Computed values

With PBEsol, we obtain for V$_{3}$Cr$_{7}$W$_{2}$ (Immm) a density of states within about 0.4 eV of the Fermi energy of 0.620 states/eV per atom, a G$_{H}$ of 116.6 GPa, a VRH Young's modulus of 305.5 GPa, a frequency of the highest optical mode at Γ in the computed cell of 335.1 cm⁻¹, a mixing energy relative to VW$_{3}$ and VCr$_{3}$ in the Fm$\bar{3}$m structure of 20.68 meV/atom and a Poisson's ratio ν$_{H}$ in the Hill approximation of 0.309.
With r2SCAN, we obtain for HfTi$_{2}$Fe$_{6}$Sn$_{3}$ (Immm) a mass density of 9.655 g/cm^3, an average nearest-neighbor distance of 2.592 Å, a lattice parameter a of 4.277 Å, a lattice parameter b of 6.052 Å, a unit cell dimension c of 12.83 Å and a Ti–neighbour distance averaged over the 8 closest atoms of 2.605 Å.
With r2SCAN, we obtain for 4H-ZnS (P63mc) (-1% uniaxial strain along [11-20]) a lattice parameter a of 3.810 Å, a unit cell dimension c of 12.49 Å, a mass density of 4.151 g/cm^3, an average nearest-neighbor distance of 2.328 Å, a shortest center-to-vertex distance in the Zn coordination polyhedron of 2.328 Å and a longest Zn bond length in the first coordination shell of 2.336 Å. In experiments on unstrained ZnS (4H, P63mc), a = 3.82, c = 12.48 Å. In experiments on unstrained ZnS (phase not stated), the density is 4.079 g/cm³ (300 K).
With r2SCAN+D3(BJ), we obtain for Gd$_{2}$In$_{2}$Se$_{5}$S (Cm) a formation energy of -1.4 eV/atom.
With MACE-MPA-0 (machine-learned potential), we obtain for Au$_{3}$SnBiSb (Cmcm) a G$_{H}$ of 11.25 GPa, a VRH Young's modulus of 31.89 GPa, a frequency of the highest optical mode at Γ in the computed cell of 107.4 cm⁻¹, a Poisson's ratio ν$_{H}$ in the Hill approximation of 0.418, a longitudinal sound velocity v$_{l}$ (polycrystalline) of 2.624 km s⁻¹ and a v$_{t}$ (polycrystal) of 0.986 km s⁻¹.
With MS2, we obtain for PtBiTe (Pmn21) a density of states within about 0.2 eV of the Fermi energy of 0.522 states/eV per atom.
Calculations on Zr$_{2}$VC$_{3}$ (P$\bar{3}$m1) with HSE06 (remark: without LO-TO splitting) yield a highest-frequency Γ mode without LO–TO splitting of 674 cm⁻¹.
Calculations on Cs$_{2}$SrPb$_{2}$Se$_{2}$S$_{2}$ (C2/m) with PET-MAD-S 1.6+D3(BJ) (machine-learned potential) yield a G$_{H}$ of 11.80 GPa, a VRH Young's modulus of 29.73 GPa, a Poisson's ratio ν$_{H}$ in the Hill approximation of 0.260, a longitudinal sound velocity v$_{l}$ (polycrystalline) of 2.611 km s⁻¹, a v$_{t}$ (polycrystal) of 1.488 km s⁻¹ and a Debye temperature derived from elastic moduli of 151.6 K.
Calculations on ScAuAg$_{2}$ (P4mm) with vdW-DF2 yield a density of states within about 0.2 eV of the Fermi energy of 0.526 states/eV per atom and a ⟨v$_{F}$⟩ of 4.616 10⁵ m/s.
Calculations on TiHfW$_{2}$N$_{4}$ (Pmm2) with r2SCAN yield a density of states within about 0.2 eV of the Fermi energy of 0.243 states/eV per atom, a spin polarization near the Fermi level of -25.57 % and a largest on-site spin moment of 0.165 μ_B.
With rVV10, we obtain for Re2SSeTe2 (P3m1, trigonal) an elastic modulus C$_{33}$ of 54.36 GPa, an elastic modulus C$_{44}$ of 15.09 GPa, a largest on-site spin moment of 0.162 μ_B and a Poisson's ratio ν$_{H}$ in the Hill approximation of 0.373.
With HSE12, we obtain for Ta$_{2}$MnRu (Fm$\bar{3}$m) an atomic volume of 15 A^3/atom.
With r2SCAN, we obtain for MgPd4Zn2Ga (P4/mmm) a lattice parameter a of 4.094 Å, a unit cell dimension c of 6.894 Å, a mass density of 9.346 g/cm^3 and an average nearest-neighbor distance of 2.653 Å.
Calculations on AlNbO4 (P2/c) (-2% biaxial strain in the (100) plane) with PET-MAD-S 1.6+D3(BJ) (machine-learned potential) yield an atomic volume of 10 A^3/atom.
Calculations on MoAlOCl$_{4}$ (C2) (fixed MoTlOCl$_{4}$ cell) with r2SCAN yield a density of states within about 0.2 eV of the Fermi energy of 0.079 states/eV per atom, a spin polarization near the Fermi level of 100 % and a largest on-site spin moment of 1.910 μ_B.
With r2SCAN, we obtain for ScV$_{2}$N$_{2}$ (Immm) an atomic volume of 11 A^3/atom.
With HISS+SOC, we obtain for In$_{2}$Au$_{2}$Pd (P$\bar{3}$m1) a calculated band gap E$_{g}$ of 0.0 eV.
With r2SCAN, we obtain for CuSnAsSe (R3m) (fixed CuGeAsSe cell) (remark: without LO-TO splitting) a highest-frequency Γ mode without LO–TO splitting of 277 cm⁻¹.
With r2SCAN, we obtain for LiSr$_{2}$LaSe$_{4}$ (P2/m) an atomic volume of 29 A^3/atom.
Calculations on K$_{6}$O$_{2}$S (P$\bar{3}$1m) (at 1.5 gigapascals) with PBEsol yield an atomic volume of 28 A^3/atom.
Calculations on wurtzite beryllium telluride (at 4 gigapascals) with GFN1-xTB (tight binding) (remark: without LO-TO splitting) yield a highest-frequency Γ mode without LO–TO splitting of 690 cm⁻¹. Experimentally, BeTe (F-43m) has a highest zone-centre phonon of 461 cm⁻¹ (film, Raman scattering).
Calculations on Bi$_{2}$AlO$_{4}$F (C2/m) with r2SCAN yield a formation energy of -2.0 eV/atom.
With MACE-MPA-0+D3(BJ) (machine-learned potential), we obtain for CuV2O6 (P-1) (+1% uniaxial strain along [001]) (remark: without LO-TO splitting) a highest-frequency Γ mode without LO–TO splitting of 845 cm⁻¹.
With PBE0, we obtain for In$_{2}$GaAs$_{3}$ (P3m1) (fixed In$_{2}$GaP$_{3}$ cell) a calculated band gap E$_{g}$ of 1.6 eV.